Computed values

Compound & Space group & Method & Result & measured \\
\hline
monoclinic calcium carbonate & P21 & r2SCAN shifted to the HSE06 gap & refractive index at long wavelengths 1.64; electronic permittivity 2.67; refractive index at 589 nm 1.65; birefringence at long wavelengths 0.174; birefringence at 589 nm 0.182; Abbe number 66 & CaCO3 (R-3c): electronic permittivity 2.63 (in the basal plane, infrared reflectance); CaCO3 (calcite): refractive index 1.658 (at 589 nm, one index of a birefringent crystal); CaCO3 (calcite, R-3c): size of the birefringence 0.17 (at 589 nm) \\
monoclinic NbGaBaO5 & C2/c & r2SCAN shifted to the HSE06 gap & refractive index at long wavelengths 2.02; electronic permittivity 4.07; refractive index at 589 nm 2.07; birefringence at long wavelengths 0.038; birefringence at 589 nm 0.043; Abbe number 26 & - \\
trigonal Pu2LiRb3O9 & P-3m1 & r2SCAN shifted to the HSE06 gap & refractive index at long wavelengths 2.23; electronic permittivity 4.96; refractive index at 589 nm 2.41; birefringence at long wavelengths 0.020; birefringence at 589 nm 0.034; onset of direct absorption at 1 per μm 2.74 eV & - \\
tetragonal PaSrO2N & I4/mcm & r2SCAN shifted to the HSE06 gap + SOC & refractive index at long wavelengths 2.15; electronic permittivity 4.61; refractive index at 589 nm 2.20; birefringence at long wavelengths 0.296; birefringence at 589 nm 0.328; Abbe number 29 & - \\